Compound, Space group, Theory, E_form [eV atom⁻¹], experiment
titanium tungsten carbide (Ti4WC4), I4/m, PBEsol, -0.76, -
BaGe2P2, P42mc, r²SCAN, -0.63, -
niobium manganese boride (Nb2MnB2), P4/mbm, r²SCAN, -0.64, -
nepheline (K0.25Na0.75AlSiO4), -, r2SCAN+rVV10, -3.02, -
hafnium tin oxide (HfSnO4), P2/c, r²SCAN, -2.82, -
vanadium chromium carbide (VCrC), P21212, PBEsol, -0.38, -
strontium vanadium oxide (Sr16V8O31), P1, r2SCAN+U, -2.98, -
zirconium vanadium oxide (ZrV3O9), P21, r2SCAN+U, -2.69, -
B3 magnesium selenide, -, r²SCAN, -1.47, "MgSe (phase not stated): formation enthalpy -272.9 kJ/mol, or -1.414 eV/atom"
Mn6Si2B, P-62m, PBEsol, -0.33, -
strontium yttrium tantalate, I4/m, r²SCAN, -3.45, -
manganese monoboride, Cmcm, r²SCAN, -0.46, MnB (Pnma): formation enthalpy -75.3 kJ/mol (298 K)
Ti-Fe compound TiFe, Pm-3m, r²SCAN, -0.22, "formation enthalpy -45 kJ/mol (at 298 K, by solution calorimetry)"
copper titanium oxide (CuTi2O5), C2/c, r2SCAN+U, -2.62, -
Pd-Sn compound PdSn4, Ccce, PBEsol, -0.28, formation enthalpy -135 kJ/mol
C14 Mn2Nb, -, r²SCAN, -0.06, "formation enthalpy -45.04 kJ/mol (C14 Laves, MgZn2-type, 298 K, drop isoperibolic calorimetry in Ni bath)"
scandium nickel germanide (Sc2Ni3Ge4), Cmce, r²SCAN, -0.60, -
Co-Sn compound Co2Sn13, P-1, r²SCAN, 0.13, -
Hf-Be compound HfBe5, P6/mmm, r²SCAN, -0.25, -
CoTeO3, Pnma, r²SCAN, -1.10, -
manganese zinc nitride (Mn2ZnN), Cmcm, r²SCAN, -0.39, -
mullite-type Mn2YO5, -, HSE06, -2.48, -
vanadium molybdenum oxide (V4Mo2O13), C2/m, r2SCAN+U, -2.23, -
SnNa2As2S6, P-3, r2SCAN+rVV10, -0.67, -